We ran PET-OMat-S (machine-learned potential) on rhombohedral Mg-Pd compound MgPd₅ (R32, rhombohedral) and found that its mean atomic volume is 15.5 A^3/atom.
When rhombohedral magnesium iridium zinc oxide MgIrZn₂O₆ (R3, rhombohedral) (P = 5 GPa) is calculated with DFT (PBEsol), the mean atomic volume is 10.2 A^3/atom.
We ran r2SCAN meta-GGA on orthorhombic Rh-Ni-Cu-Al compound RhNiCu₂Al₄ (Amm2, orthorhombic) and found that its mean atomic volume is 12.7 A^3/atom.
We ran r2SCAN meta-GGA on rhombohedral copper oxide CuO (R3m, rhombohedral) and found that its mean atomic volume is 11.2 A^3/atom. In experiments on CuO (C2/c), the volume is 9.85 Å³/atom (diffraction).
We ran r2SCAN meta-GGA on T′-phase La₂CuO₄ (biaxial ε∥ = +1.6%, (100) plane) and found that its mean atomic volume is 14.6 A^3/atom. In the lab, unstrained La2CuO4 (Cmce) shows a volume of 13.58 Å³/atom (diffraction).
When YNiIn (C2/m) is calculated with r2SCAN meta-GGA, the mean atomic volume is 20.7 A^3/atom.
We ran DFT-LDA on Cu2AgSb (P4/mmm) and found that its mean atomic volume is 15.3 A^3/atom.
When CoAl5 (P-3m1) is calculated with r2SCAN meta-GGA, the mean atomic volume is 14.7 A^3/atom.